Computed values

Crystal  Symmetry  System  Theory  Remark  Result  observed
monoclinic TaBiBa₂O₆  -  -  HSE06 hybrid DFT  -  computed smallest direct gap 3.533 eV  TaBiBa2O6 (R-3): band gap 3.2 eV (film, 40 nm, optical absorption)
Ca2Ni2O5  P4/mmm  -  HSE06 hybrid DFT  doubtful  computed band gap 0.92 eV  -
TlFeRuTa  #216  -  r2SCAN+rVV10  -  volume 15.4 Å³ per atom  -
MnCo4Al2Cd  Pmmm  -  PBEsol+SOC  -  net magnetic moment 0.55 μB per atom  -
cubic NbScPb₂O₆  -  -  HSE06 hybrid DFT  -  lattice constant a 8.118 Å; density 8.047 g/cm³; mean distance to the nearest neighbour 2.164 Å  -
ScNbMnFe  P42/mmc  +4.5% biaxial strain in the (001) plane  AM05  -  volume 15.0 Å³ per atom  -
Ag2CuPO4  P1  +0.8% uniaxial strain along [001]  HSE06 hybrid DFT  -  longest distance from Ag to its first shell of neighbours 2.762 Å  -
CuNiIr₄  #156  -  PET-OMat-S (machine-learned potential)  -  formation energy 0.09 eV per atom  -
ordered FeCl₀.₅I₂.₅  #38  -  rev-vdW-DF2  -  formation energy -0.47 eV per atom  -
Sn₄CuLiNbHf  #25  -  AM05  -  density of states within about 0.2 eV of the Fermi level 0.253 states/eV per atom  -
Cu₂C₃S₃  #2  -  PET-MAD-S 1.6 (machine-learned potential)  -  volume 14.8 Å³ per atom  -
Pt₂WS₄Se₂  #156  -  RPA@r2SCAN  -  formation energy -0.42 eV per atom  -